First-principles data

Experiment gives RbI (Fm-3m) a density of 3.6 g/cm³ and a cohesive energy of 123.6 kcal/mol, or 2.68 eV per atom. PBE gives rubidium iodide (space group Cmcm) a density ρ of 3.61 g/cm3, a decomposition energy ΔE<sub>d</sub> (compound minus competing phases) of 41 meV per atom and a cohesive energy of 2.52 eV per atom.
r2SCAN predicts that RbMn<sub>2</sub>As<sub>2</sub>H (space group I4mm) has a highest magnetic moment on any atom of 3.95 μB, a saturation magnetization of 0.00 T and an energy change from FM to the most stable non-FM ordering of -449 meV per magnetic atom.
Experimentally, FeTiO3 (R-3) has a formation enthalpy of -1232 kJ/mol (ilmenite, 298 K). r2SCAN gives ilmenite iron titanium trioxide a formation enthalpy of -2.54 eV per atom.
HSE06 predicts that KNaTe (space group Pnma) has a computed direct band gap of 2.89 eV.
HSE06 predicts that LuPSZn (space group P6<sub>3</sub>mc) has a computed energy gap of 1.73 eV.
r2SCAN predicts that Ba<sub>2</sub>NO<sub>3</sub>V (space group Pnma) has a volume per atom of 17.4 Å³ per atom.
r²SCAN+rVV10 gives AgCl<sub>6</sub>Cs<sub>2</sub>Rh (space group P4/mmm) (remark: the magnetic order is undecided) a highest magnetic moment on any atom of 0.19 μB, a saturation magnetization of 0.01 T, an abs((N_↑ − N_↓)/(N_↑ + N_↓)) at E<sub>F</sub> of 25 % and an energy change from FM to the most stable non-FM ordering of 4 meV per magnetic atom.
PBE predicts that IrLiSi (space group I4mm) has a volume per atom of 12.4 Å³ per atom.
r2SCAN gives strontium monoxide (space group Imm2) (remark: the magnetic order is undecided) a net magnetic moment μ of 0.01 μ_B/atom.
PBEsol+U predicts that Al2VO3(OH)3 (space group P212121) (remark: without LO-TO splitting) has a highest-frequency Γ mode without LO–TO splitting of 2329 cm^-1.
r²SCAN+U predicts that F<sub>2</sub>Mn<sub>2</sub>O (space group Cc) has a decomposition energy ΔE<sub>d</sub> (compound minus competing phases) of 46 meV per atom.
r2SCAN gives As<sub>2</sub>AuNa<sub>5</sub> (space group R-3m) a net magnetic moment μ of 0.00 μ_B/atom.
r²SCAN+U gives Mo<sub>4</sub>O<sub>49</sub>P<sub>8</sub>Th<sub>8</sub> (space group P1) a density ρ of 4.15 g/cm3 and a decomposition energy ΔE<sub>d</sub> (compound minus competing phases) of 42 meV per atom.
DD-r²SCANH with spin-orbit coupling gives Cl<sub>3</sub>CsYb (space group Pm-3m) a computed energy gap of 4.13 eV.
r2SCAN predicts that ArF<sub>7</sub>KTe (space group Cmcm) has a formation enthalpy of -2.12 eV per atom.
r2SCAN predicts that GdIr<sub>4</sub>Sc (space group F-43m) has a formation enthalpy of -0.80 eV per atom.
r2SCAN gives BeO<sub>5</sub>Sm<sub>2</sub>Sr (space group I4/mcm) a volume per atom of 12.4 Å³ per atom.
PBE predicts that Gd<sub>2</sub>Mg<sub>2</sub>Yb (space group I4/mmm) has a bulk modulus B<sub>0</sub> of 32 GPa.
r2SCAN gives MnN<sub>2</sub>Sr (space group P2<sub>1</sub>) a net magnetic moment μ of 0.00 μ_B/atom.
r²SCAN+rVV10 gives Au<sub>12</sub>Br<sub>2</sub>S<sub>5</sub> (space group I-42m) a density ρ of 9.65 g/cm3, a decomposition energy ΔE<sub>d</sub> (compound minus competing phases) of 30 meV per atom and a cohesive energy of 3.41 eV per atom.
HSE06 gives KNaP<sub>2</sub>Zn<sub>2</sub> (space group P-3m1) a computed direct band gap of 1.79 eV.
PBE predicts that La<sub>4</sub>O<sub>9</sub>Y<sub>2</sub> (space group C2/m) has a formation enthalpy of -3.44 eV per atom.
r²SCAN+rVV10 gives Li<sub>4</sub>O<sub>5</sub>Te (space group I4/m) a computed energy gap of 3.40 eV.
HSE06 gives MgSiTe3 (space group C2/m) a computed energy gap of 1.56 eV.
In the lab, BaP2O6 (P212121) shows a volume of 14.08 Å³/atom (diffraction). r2SCAN gives barium metaphosphate (space group C2) a volume per atom of 15.2 Å³ per atom.
r²SCAN+rVV10, harmonic predicts that ordered Cd<sub>0.75</sub>Zn<sub>0.25</sub>Se (space group I-42m) has a lowest Γ-point optical phonon frequency (r2SCAN, negative if imaginary) of 44 cm^-1, a maximum Γ-point phonon frequency ω<sub>max</sub> (r²SCAN, no non-analytic term correction) of 209 cm^-1, a r2SCAN minimum phonon frequency ω<sub>min</sub> over cell-doubling modes (< 0 if imaginary) of 33 cm^-1, a largest imaginary phonon frequency (r2SCAN, given as negative, 0 if none) of 0 cm^-1, an upper limit of the r2SCAN phonon spectrum of 221 cm^-1 and an average phonon frequency (r2SCAN) of 131 cm^-1.
the calculation of magnetocrystalline anisotropy (cubic symmetry alone, to second order) predicts that cubic Laves phase Co<sub>2</sub>Ta has a K (self-consistent r2SCAN+SOC) of 0.00 MJ/m³, a self-consistent r2SCAN magnetic anisotropy energy per magnetic atom of 0.000 meV, an anisotropy field μ0H_A (self-consistent r2SCAN) of 0.0 T, an upper bound on the magnetic energy product calculated self-consistently with r²SCAN of 0 kJ/m³ and a magnetic hardness parameter κ (self-consistent r2SCAN) of 0.00.
r2SCAN predicts that post-perovskite sodium trifluorozincate (space group Cmcm) has a density ρ of 4.28 g/cm3, a decomposition energy ΔE<sub>d</sub> (compound minus competing phases) of 13 meV per atom and a cohesive energy of 3.79 eV per atom.
PBE gives Cr<sub>2</sub>Cs<sub>3</sub>I<sub>9</sub> (space group R3m) a computed energy gap of 1.25 eV.
r²SCAN+U gives ClF<sub>2</sub>Fe (space group I4<sub>1</sub>/amd) a computed direct band gap of 2.62 eV.
r²SCAN+U predicts that LaCe2I2Br5 (space group I4/mmm) has a shear modulus μ of 15 GPa and a Young's modulus of 40 GPa.
PBE predicts that MnPt<sub>3</sub>Si (space group P4/nmm) has a highest magnetic moment on any atom of 3.69 μB, a saturation magnetization of 0.00 T, an abs((N_↑ − N_↓)/(N_↑ + N_↓)) at E<sub>F</sub> of 0.0 % and an energy change from FM to the most stable non-FM ordering of -266 meV per magnetic atom.